crystal, symmetry, case, method, result, experiment
S₆Sn₂Ti, "C2/m, no. 12", -, HISS+SOC, computed minimum vertical band gap 1.656 eV, -
BaSiP2O8, C2/m, at 1.5 GPa, DFT-HSE06, computed minimum vertical band gap 7.566 eV, -
SnSr₄Te₅, "I4/mmm, no. 139", -, sX-LDA, computed minimum vertical band gap 1.091 eV, -
gamma-InSe, R3m, at 3 GPa, B1WC, computed minimum vertical band gap 1.180 eV, "InSe (rhombohedral, R3m) at ambient pressure: smallest direct gap = 1.35 eV"
Cs₃Pd₂RbTe₄, "C2, no. 5", at p = 4 GPa, DFT-HSE06, computed minimum vertical band gap 1.481 eV, -
Zr3GeO8, I-42m, -, rMGGAC, computed minimum vertical band gap 4.919 eV, -
B₂Cl₃I₃, "Pm, no. 6", at p = 4.5 GPa, r²SCANh, computed minimum vertical band gap 3.539 eV, -
InO₃Sb, "R3m, no. 160", at p = 1.5 GPa, DFT-HSE06, computed minimum vertical band gap 4.922 eV, -
MgZrN2, I41/amd, -, AM05, computed minimum vertical band gap 0.490 eV, -
Tilden's reagent, "P2₁/c, no. 14", -, HSE12, computed minimum vertical band gap 3.213 eV, -
WAlO4, C2/m, +1.5% shear strain between [100] and [010], vdW-DF3-opt2, computed minimum vertical band gap 1.181 eV, -
InAl3P3Sb, P3m1, -, r²SCAN50, computed minimum vertical band gap 3.165 eV, -
molybdenum dinitride, "P6₃/mmc, no. 194", at p = 5 GPa, DD-RSH-CAM, computed minimum vertical band gap 1.508 eV, -
Na2TlInBr4, P2/m, "+3% uniaxial strain along [100], other dimensions held", DFT-r2SCAN, computed minimum vertical band gap 3.066 eV, -
GaN₆Sc₅, "P2/m, no. 10", -, r²SCAN0, computed minimum vertical band gap 2.323 eV, -
ε-FeSi, P213, -, MN12-SX, computed minimum vertical band gap 1.959 eV, "smallest direct gap = 0.08 eV (single crystal, 4.2 K, infrared reflectivity and THz spectroscopy)"
CdInO₄Y, "R3m, no. 160", in the ScCdInO₄ lattice, DFT-r2SCAN, computed minimum vertical band gap 1.851 eV, -
hexagonal zinc telluride, "P6₃mc, no. 186", +3% axial strain in the [0001] direction, DFT-r2SCAN, computed minimum vertical band gap 1.607 eV, "ZnTe (P63mc): band gap = 2.3 eV (nanostructure, micro-photoluminescence of single nanowires at room temperature)"
BiNa₇O₆, "R3, no. 146", -, evGW0@r²SCAN, computed minimum vertical band gap 3.585 eV, -
GaN₄PZn₂, "I4̄, no. 82", "(001) biaxial strain, ε_∥ = +3%, ε_⊥ = 0", DFT (LDA), computed minimum vertical band gap 2.790 eV, -
Ge₇Si₃Sn₂, "P3m1, no. 156", -, HISS, computed minimum vertical band gap 0.246 eV, -
Br₆InNa₂Sc, "R3, no. 146", -, WC, computed minimum vertical band gap 2.350 eV, -
calcium indium sulfide, "Cccm, no. 66", -, DD-RSH-CAM, computed minimum vertical band gap 3.651 eV, "CaIn2S4 (Fd-3m): optical gap = 2.03 eV (powder, direct, hydrothermal microspheres, UV-Vis DRS Tauc plot)"
S₄Se₂Sn₃, "C2/m, no. 12", -4.5% axial strain in the [010] direction, mBEEF, computed minimum vertical band gap 1.426 eV, -
Al₅As₄Sb, "I4̄m2, no. 119", +0.5% axial strain in the [001] direction, DFT-r2SCAN, computed minimum vertical band gap 1.528 eV, -
AgCsPo, "P4/nmm, no. 129", "(001) biaxial strain, ε_∥ = +3%, ε_⊥ = 0", DFT-HSE06, computed minimum vertical band gap 1.032 eV, -
Cl₃InK, "R3, no. 146", "(0001) biaxial strain, ε_∥ = +1%, ε_⊥ = 0", GW (G0W0 from HSE06), computed minimum vertical band gap 5.050 eV, -
Mo₂Se₂Te₄W, "P3m1, no. 156", biaxially strained by +1% in the (0001) plane, DFT-HSE06, computed minimum vertical band gap 0.751 eV, -
AuFRaSe, "P4/nmm, no. 129", biaxially strained by -1.5% in the (110) plane, B1WC, computed minimum vertical band gap 1.102 eV, -
InN₈Sc₆Y, "Cmmm, no. 65", -, evGW0@r²SCAN, computed minimum vertical band gap 1.477 eV, -
LiRhSnZr, "F4̄3m, no. 216", "(001) biaxial strain, ε_∥ = -2.25%, ε_⊥ = 0", GW (G0W0 from HSE06), computed minimum vertical band gap 2.252 eV, -
Cd₃S₂Te₄Zn₃, "P3m1, no. 156", +3.38% shear deformation between [11̄00] and [0001], DFT-HSE06, computed minimum vertical band gap 0.912 eV; E_strain 1.633 meV/atom; σ_shear 0.536 GPa, -